First-principles data

When C1 In2 S1 (R3m, no. 160) is calculated with PBE, the volume is 21.4 Å^3/atom.

We ran MACE-MPA-0 (machine-learned potential) on Ge1 In2 O7 Si1 (Cm, no. 8) (-1.5% (100) biaxial strain) and found that its ΔE vs. the undeformed cell is 3.528 meV atom⁻¹ and its avg. in-plane stress (+ = tension) is -2.928 GPa.

We ran PBEsol on Ni1 Pt1 Ru2 (P4/mmm, no. 123) (uniaxial [100] strain of +2.4%, laterally clamped) and found that its electronic density of states near the Fermi level (within about 0.2 eV) is 1.689 states/eV per atom, its ⟨v$_F$⟩ is 3.003 10⁵ m/s, its ΔE vs. the undeformed cell is 9.920 meV atom⁻¹ and its uniaxial stress (tension positive) is 10.18 GPa.

We ran HSE06@PBE on B1 Ga1 O2 Se1 (Ima2, no. 46) and found that its calculated smallest valence-to-conduction band gap at the same k-point is 2.604 eV.

We ran PBE+U on natisite-type Li$_2$VSiO$_5$ and found that its cell parameter a is 6.424 angstrom and its c lattice constant is 4.517 angstrom. In experiments on it, a = 6.355, c = 4.449 Å (293 K, diffraction).

When ordered Mn$_2$Ga$_{0.5}$Al$_{0.5}$B$_2$ (Cmmm, no. 65) is calculated with PBEsol, the maximum first-shell bond length around manganese is 2.161 angstrom.

We ran PBEsol on In1 O3 Sc1 (P6$_3$/mmc, no. 194) (cell parameters taken from InGaO$_3$) and found that its lowest Γ-point phonon frequency excluding acoustic modes (imaginary reported as negative) is 69.30 cm-1.

We ran LDA on As1 Ru2 Se1 (Pmm2, no. 25) and found that its volumetric mass density is 9.327 g/cm3, its mean nearest-neighbour distance is 2.450 angstrom, its cell parameter a is 2.969 angstrom, its b-axis lattice constant is 3.357 angstrom, its c lattice constant is 6.358 angstrom and its avg. NN distance at the Se site (6 neighbors) is 2.639 angstrom.

We ran PBEsol+SOC on YGaN2 (P3m1) and found that its conduction-band effective mass is 0.14 m0.

When CoAgAl2 (P3m1) is calculated with EAM (force field) (remark: doubtful: it relaxed to a cell whose proportions differ from the given one's by over 8%), the G$_H$ is 36.76 GPa, the Hill Young's modulus E$_H$ is 98.62 GPa, the elastic stiffness c11 is 176.7 GPa, the elastic stiffness c12 is 93.41 GPa, the elastic stiffness c13 is 68.18 GPa and the elastic stiffness c33 is 136.2 GPa.

When Cl6 Cs2 Li1 Sb1 (P4/mmm, no. 123) (P4/mmm atomic arrangement with 67% mixed pairs) is calculated with PET-OMat-S+D3(BJ) (machine-learned potential), the volume is 29.2 Å^3/atom.

We ran PBE+U on Mn1 O1 Te1 Zn1 (P3m1, no. 156) (+2% (0001) biaxial strain) and found that its electronic density of states near the Fermi level (within about 0.2 eV) is 0.057 states/eV per atom, its spin polarization ratio near the Fermi energy is 53.81 % and its largest atomic spin magnetic moment is 4.497 μ_B.